Al4P3As [I-42m], -1.2% uniaxial strain along [001]
functional: r²SCAN
volume: 21.0 A^3/atom

SrMgPtSi2 [F222]
functional: r²SCAN
volume: 19.3 A^3/atom

monoclinic NaHClBr [Cm]
functional: r²SCAN
volume: 25.7 A^3/atom

rhombohedral LaTlSeTe [R3m]
functional: MACE-MPA-0 (machine-learned potential)
volume: 36.0 A^3/atom

orthorhombic indium antimony telluride [Immm], at 1 GPa
functional: r2SCAN+SOC
volume: 28.8 A^3/atom

orthorhombic disilicon dinitride oxide [Cmc21], +1.5% biaxial strain in the (001) plane
functional: PET-OMAD-S (machine-learned potential)
volume: 12.3 A^3/atom
expt.: unstrained Si2N2O (Cmc21): volume = 11.82 Å³/atom (diffraction)

tetragonal MgCdGe2As4 [I-4], +2% uniaxial strain along [100]
functional: GGA-PBEsol
volume: 24.9 A^3/atom

tetragonal HfTiZnGa [I-4m2]
functional: HSE
volume: 16.9 A^3/atom

monoclinic Cu2Br3Cl [Pm]
functional: r2SCAN+D3(BJ)
remark: doubtful
volume: 24.4 A^3/atom

tetragonal NaKCd2As2 [P4mm]
functional: PET-OMAD-S (machine-learned potential)
volume: 25.3 A^3/atom

trigonal In2SbAs [P3m1]
functional: r²SCAN
volume: 31.8 A^3/atom

triclinic Co4Sb3AsS4 [P1]
functional: r²SCAN
volume: 16.1 A^3/atom

orthorhombic Mg2Zn3Se4Te [Imm2]
functional: GGA-PBEsol
volume: 25.0 A^3/atom

tetragonal Mg2ScAg [P4/mmm]
functional: r2SCAN-L
volume: 20.5 A^3/atom

orthorhombic In2Ga2AsSb3 [Pmm2]
functional: PBEsol0
volume: 29.2 A^3/atom

MnP-type palladium monosilicide [Pnma], -2.4% biaxial strain in the (100) plane
functional: PET-OMat-S (machine-learned potential)
volume: 14.7 A^3/atom
expt.: unstrained PdSi (Pnma): volume = 14.51 Å³/atom (diffraction)

cubic elemental barium [Im-3m], -3% biaxial strain in the (001) plane
functional: GGA-PBEsol
volume: 56.8 A^3/atom
expt.: unstrained Ba (Im-3m): volume = 62.50 Å³/atom (5 K, diffraction)

trigonal InGa2Al3P6 [P3m1]
functional: HSE
volume: 21.2 A^3/atom

tetragonal Ca3LaFe4C4 [I4mm]
functional: HSE
volume: 16.4 A^3/atom

trigonal InGaPAs [P3m1], -0.8% biaxial strain in the (10-10) plane
functional: HSE
volume: 24.1 A^3/atom

thortveitite (scandium pyrosilicate), -2.4% biaxial strain in the (001) plane
functional: rigid-ion Morse (force field)
volume: 11.4 A^3/atom
expt.: unstrained Sc2Si2O7 (C2/m): volume = 11.47 Å³/atom (diffraction)

cubic LaSeCl [F-43m]
functional: GGA-PBEsol
volume: 27.7 A^3/atom

orthorhombic SnGe [I212121]
functional: PET-MAD-S 1.6 (machine-learned potential)
volume: 29.0 A^3/atom

rhombohedral Hf2GaC [R3m]
functional: PET-OMAD-S (machine-learned potential)
volume: 16.0 A^3/atom